Computed values

crystal  space group  method  result  observed
Rb2Zn2AsP  P-6m2, #187  r2SCAN  net magnetic moment 0.00 μB per atom  -
tetragonal copper manganese arsenide  -  r2SCAN  largest atomic moment 3.97 μB; magnetisation 0.00 T; size of the spin polarisation at Fermi level 0.0 %; lead of parallel spins over the best other order -155 meV per magnetic atom  MnCuAs (tetragonal Cu2Sb type, P4/nmm): ordered moment 3.6 μB (film, for Mn, 300 K, neutron diffraction)
Cd3PI3  Pmm2, #25  G0W0 from r2SCAN (with r2SCAN's spin-orbit coupling added)  theoretical least direct gap by G0W0 with spin-orbit coupling 2.51 eV; theoretical excess of the least direct gap over the band gap by G0W0 with spin-orbit coupling 0.00 eV  -
Zr3TcOs2  P-3m1  linear response in r2SCAN  electron-phonon coupling λ in r2SCAN 0.12  -